* LiNbO3-type ZnTiO3 in R3c, +3% biaxial strain in the (0001) plane, other dimensions held: DFT (PBEsol) static relative permittivity 46.6; vs measured: unstrained ZnTiO3 (R-3): static permittivity = 21 (ceramic, microwave frequency)
* triclinic Mg₄Si₃GeN₈ in P1, +2.4% uniaxial strain along [010]: PET-OMAD-S+D3(BJ) (machine-learned potential) E_strain 4.195 meV/atom, uniaxial normal stress (compression negative) 5.293 GPa
* rhombohedral TiSSe in R3̄m: TM density of states N(E) averaged over approximately EF ± 0.2 eV 0.214 states/eV per atom
* plattnerite (PbO₂), -2.4% biaxial strain in the (100) plane: PET-OMAD-S (machine-learned potential) cell volume per atom 14.1 A^3/atom; vs measured: unstrained PbO2 (P42/mnm): volume = 13.87 Å³/atom (diffraction)
* trigonal Fe₂Co₃Ge in P3̄m1, -3% uniaxial strain along [0001]: DFT (PBEsol) total magnetic moment per atom 1.60 μB/atom
* B20 CoSi in P213, +3% uniaxial strain along [111], other dimensions held: DFT (r2SCAN) average nearest-neighbor distance 2.307 Å, smallest first-neighbour distance of cobalt 2.299 Å, maximum distance from Co to its first-shell neighbors 2.771 Å
* orthorhombic Ag₂GeTe₂S in Cmc2₁: B1WC theoretical minimum direct band gap 0.955 eV
* cubic MgRh₂In in Fm3̄m: HSEsol cell volume per atom 15.1 A^3/atom